DFT results

TaMnIrNi [Pmmm]; r²SCAN (remark: doubtful); V/N 13.7 A^3/atom
CsAsCl<sub>6</sub> [F-43m]; DFT-LDA; V/N 26.9 A^3/atom
Zn<sub>2</sub>SeTe [P3m1]; PET-OMAD-S (machine-learned potential); V/N 25.2 A^3/atom
Nb2Sn3S10 [C2/m]; r2SCAN+D3(BJ); V/N 22.4 A^3/atom
C<sub>6</sub>H<sub>12</sub>N<sub>2</sub>O<sub>4</sub>Sn [C2/c]; rVV10; V/N 9.5 A^3/atom
CoNi<sub>5</sub>Si<sub>6</sub> [Pmm2]; WC; V/N 11.3 A^3/atom
Hf<sub>2</sub>NbSnS<sub>8</sub> [P2/m]; HSE06+D3(BJ); V/N 20.5 A^3/atom
Ti2Pt3S3Se7 [P3m1], at 4 GPa; rev-vdW-DF2; V/N 19.1 A^3/atom
CoNiAs [Pnma]; OFR2; V/N 11.9 A^3/atom
Ba<sub>2</sub>NbMoO<sub>6</sub> [Fm-3m], at 5 GPa; GGA-PBEsol (remark: not the ground state); V/N 12.9 A^3/atom
Cd<sub>3</sub>Zn<sub>5</sub>S<sub>6</sub>Se<sub>2</sub> [P3m1]; GGA-PBEsol; V/N 22.0 A^3/atom
Ti<sub>3</sub>NiS<sub>6</sub> [R-3], +1.6% biaxial strain in the (0001) plane; PET-MAD-S 1.6 (machine-learned potential); V/N 17.3 A^3/atom; vs lab value: unstrained Ti3NiS6 (R-3): volume = 16.95 Å³/atom (diffraction)
TiCr<sub>2</sub> [Fd-3m], +1.2% uniaxial strain along [111]; r²SCAN; V/N 13.2 A^3/atom; vs lab value: unstrained TiCr2 (P63/mmc): volume = 14.05 Å³/atom (diffraction)
HfZrPt<sub>12</sub>In<sub>2</sub> [I4/mmm], +3% biaxial strain in the (110) plane; PET-MAD-S 1.6 (machine-learned potential); V/N 16.7 A^3/atom
Ca<sub>2</sub>Ti<sub>2</sub>As<sub>2</sub>OCl<sub>2</sub> [I4/mmm]; PET-OMat-S (machine-learned potential); V/N 19.5 A^3/atom
GdPd<sub>2</sub>Si<sub>2</sub> [I4/mmm], -4.5% uniaxial strain along [001]; optPBE-vdW; V/N 17.5 A^3/atom
Y5Ti3N8 [R-3m], -0.8% uniaxial strain along [1-100]; HISS; V/N 12.1 A^3/atom
V<sub>3</sub>Mo<sub>5</sub> [Im-3m]; DFT-LDA; V/N 14.0 A^3/atom
ScSb<sub>3</sub>Se<sub>4</sub>Te<sub>2</sub> [Cm], -2% uniaxial strain along [010]; HSE06+D3; V/N 28.9 A^3/atom
I<sub>2</sub>Br [C2], -1% uniaxial strain along [100]; MACE-MPA-0+D3(BJ) (machine-learned potential); V/N 41.0 A^3/atom
CuGe<sub>2</sub>SSe<sub>2</sub> [Imm2]; SOGGA11; V/N 18.2 A^3/atom
AlB2-type zirconium diboride, -1% uniaxial strain along [0001]; GGA-PBEsol; V/N 10.0 A^3/atom; vs lab value: unstrained ZrB2 (P6/mmm): volume = 10.18 Å³/atom (diffraction)
LaSmRh<sub>4</sub>Si<sub>4</sub> [Cmmm], +1% biaxial strain in the (010) plane; GGA-PBEsol; V/N 17.0 A^3/atom
GaAl<sub>3</sub>NAs<sub>3</sub> [P3m1]; MS1; V/N 19.7 A^3/atom